Simulation summary

r2SCAN run on MgFeAlTe4 (P3m1) finished: density ρ = 4.69 g cm⁻³, E_hull (compound itself excluded from the hull) = 90 meV atom⁻¹, atomisation energy per atom = 3.18 eV per atom
r2SCAN run on VFeCuO5 (Pnnm) finished: bulk modulus = 67 GPa
r²SCAN+rVV10 run on K2RbI2 (P4/nmm), (110) surface plane finished: surface energy = 0.15 J m-2
r2SCAN run on ZrTa2C (P63/mmc), no spin finished: formation energy from the elements = -0.37 eV per atom
r2SCAN run on Hf2GeN4 (R-3) finished: mean atomic volume = 14.3 Å³/atom
HSE06 run on orthorhombic FeLaO3 (Pnma) finished: formation energy from the elements = -2.73 eV per atom [observed: formation enthalpy = -1351 kJ/mol (compiled experimental thermochemistry)]
HSE06+D3 run on Bi2Ga4O8(O2) (P21/c) finished: theoretical smallest direct band-gap energy Eg,dir = 4.22 eV, density ρ = 7.18 g cm⁻³
r2SCAN run on monoclinic Cr3S4 finished: shear modulus G = 44 GPa, tensile modulus = 110 GPa
r2SCAN run on MoMg3N4 (P2_1/m) finished: shear modulus G = 56 GPa, tensile modulus = 142 GPa
r2SCAN run on FeNiSi4 (P4/mmm) finished: formation energy from the elements = -0.29 eV per atom
r2SCAN run on CaLi3TeI3 (Pm) finished: formation energy from the elements = -1.47 eV per atom
constrained RPA (on r²SCAN's bands without spin) run on CaMoO3 (P21/m) finished: Hund's exchange JH of the frontier d bands from constrained RPA = 0.30 eV, energy needed to transfer an electron from one ion to another, normalized by its orbitals' broadening from hopping = 0.77, U/W (cRPA, frontier d bands) = 0.83, cRPA Hubbard U for the frontier d bands = 3.1 eV
r2SCAN run on CsIO3 (R3m), (10-14) surface plane finished: surface energy = 0.28 J m-2
r2SCAN run on Mg2ScTi3S8 (R-3m) finished: bulk modulus = 79 GPa
r2SCAN run on KFe4N4 (Cmmm) finished: formation energy from the elements = -0.04 eV per atom
r²SCAN+rVV10 run on ZrPb3O5 (P4/nmm) finished: net magnetization = 0.00 μ_B/atom
r²SCAN+U run on Ni3CuLiO8 (R-3m) finished: bulk modulus = 76 GPa
r2SCAN run on BeGa2SiN4 (Pc) finished: theoretical smallest direct band-gap energy Eg,dir = 3.04 eV
r2SCAN run on AuTi2Mg (P4/mmm) finished: mean atomic volume = 17.6 Å³/atom
r2SCAN run on Mg5O3 (I4/mmm) finished: density ρ = 2.86 g cm⁻³, E_hull (compound itself excluded from the hull) = 171 meV atom⁻¹, atomisation energy per atom = 4.19 eV per atom, DOS at EF = 0.12 per eV per atom
r2SCAN run on Ba4BiFe5O13 (P63mc), (10-10) surface (remark: perhaps lowered by a distortion) finished: surface energy = 0.80 J m-2
r²SCAN+rVV10 run on AlCdSbSe (R3m) finished: theoretical VBM–CBM gap = 0.89 eV
r2SCAN run on Ta5Ge (P2_1) finished: mean atomic volume = 17.6 Å³/atom
a test of r²SCAN+U's magnetic order (no splitting calculated) run on CsCeMnCl7 (P42/mmc) (remark: not an altermagnet) finished: HSE06 mean altermagnetic band splitting = 0.000 eV